DFT results

Q: What does DFT (PBE) give for In2GaAlP4(11-20) [P3m1] (t_film = 10.1 Å)?
A: The electron affinity is 3.9 eV.

Q: What does PBE+D3(BJ) give for a sheet of CuCl [P42/ncm] (3 layers)?
A: The average nearest-neighbour interatomic distance is 2.165 Å, the thickness excluding van der Waals radii is 14.90 Å and the mean interlayer distance is 5.755 Å.

Task: estimate the DFT (PBEsol) result for Cd2HgSTe2(010) [Imm2] (t_film = 6.7 Å).
Answer: calculated band-gap energy 0.8 eV

Q: What does DFT (PBEsol) give for the (10-10) surface of wurtzite InN [P63mc] (12.3 Å film)?
A: The E_surf is 1.4 J m-2.

Q: What does MACE-MPA-0+D3(BJ) (machine-learned potential) give for Be2Mg2ZnO5 [Imm2]?
A: The volume is 10 Å³/atom.

Task: estimate the DFT (r2SCAN) result for an ultrathin sheet of Sb2Se2S (remark: doubtful).
Answer: electron affinity 4.4 eV

Q: What does DFT (PBE) give for Ir2ZnB2(101) [I4/mmm] (t_film = 11.6 Å)?
A: The average nearest-neighbour interatomic distance is 2.209 Å, the slab thickness between the outermost nuclei is 10.85 Å and the minimum atomic pair distance r_min is 2.054 Å.

Task: estimate the DFT (LDA) result for an ultrathin sheet of Bi2Te3-type indium sesquitelluride (thickness of 2 layers).
Answer: cleavage energy Ecl 0.4 J m-2

Task: estimate the AM05 result for the (001) surface of diamond cubic Si [Fd-3m] (4.1 Å film, hydrogen-capped).
Answer: electron affinity 3.4 eV

Task: estimate the DFT (LDA) result for As_S in a sheet of Al4Te2SeS (1 out of 4) (remark: doubtful).
Answer: electron affinity 5.2 eV

Q: What does DFT (r2SCAN) give for Al3GaAs4 [P-43m] (remark: doubtful: it includes the strain energy of another functional's geometry)?
A: The E_mix (ref. GaAs and AlAs, both F-43m) is 2.482 meV per atom.

Q: What does hybrid DFT (HSE06) give for monoclinic HfO2 [P21/c]?
A: The calculated band-gap energy is 5.7 eV.
When it is measured, the band gap is 5.9 eV.

Q: What does DFT (r2SCAN) give for Br_Cl in Cu3TeS3Cl [R3m] (1 out of 4)?
A: The substitution energy E_sub is 0.4 eV.

Task: estimate the DFT (PBEsol) result for Hf_i (q = 0) in HfVN2 [P-6m2] (32-site supercell, all Δμ = 0 relative to the elemental phases).
Answer: E_form 4.7 eV

Q: What does rev-vdW-DF2 give for the (100) surface of LaRhSi3 [I4mm] (8.5 Å film)?
A: The calculated band-gap energy is 0.0 eV.
As measured, bulk LaRhSi3 (I4mm) has a band gap of 0 eV (a metal, no gap).

Task: estimate the DFT (LDA) result for CaZrAl2Pb2 [I4mm].
Answer: length of lattice vector a 4.260 Å, c lattice constant 14.68 Å, density 7.475 g/cm³, average nearest-neighbour interatomic distance 2.941 Å and minimum atomic pair distance r_min 2.920 Å

Q: What does DFT (PBE) give for Ga substituting for Zn in MgZnSiO4 [I212121] (1 in 4) (remark: doubtful)?
A: The net μ_spin per cell is 0.249 Bohr magnetons and the maximum site-projected spin moment is 0.161 Bohr magnetons.

Task: estimate the DFT (LDA) result for V_Bi (q = 0) in bismuth oxyselenide [I4/mmm] (cell size N_atoms = 25) (remark: doubtful: the moment doesn't fit the electron count, so bands are partly filled on this k-mesh).
Answer: net μ_spin per cell 1.444 Bohr magnetons and maximum site-projected spin moment 0.269 Bohr magnetons

Q: What does SevenNet-0 (machine-learned potential) give for V_N (q = 0) in spinel trisilicon tetranitride (28-atom supercell, N-rich conditions)?
A: The E_form is 5.5 eV.

Task: estimate the DFT (PBEsol) result for Sr3CrN3(0001) [P6_3/m] (t_film = 7.9 Å) (remark: doubtful).
Answer: DOS near EF (about ±0.2 eV) 0.336 states/eV per atom

Q: What does DFT (LDA) give for a sheet of InGaO2 [R3m] (4 layers) (remark: doubtful)?
A: The electron affinity is 5.7 eV.

Q: What does hybrid DFT (HSE06) give for CsHClF(010) [Ima2] (t_film = 6.9 Å)?
A: The calculated band-gap energy is 6.4 eV.

Task: estimate the PET-OMat-S (machine-learned potential) result for Li2MgMn3O8 [R-3m].
Answer: volume 10 Å³/atom

Q: What does PBE+D3(BJ) give for an ultrathin sheet of WMoSe4 [Pmma] (thickness of 2 layers)?
A: The cleavage energy Ecl is 0.6 J m-2.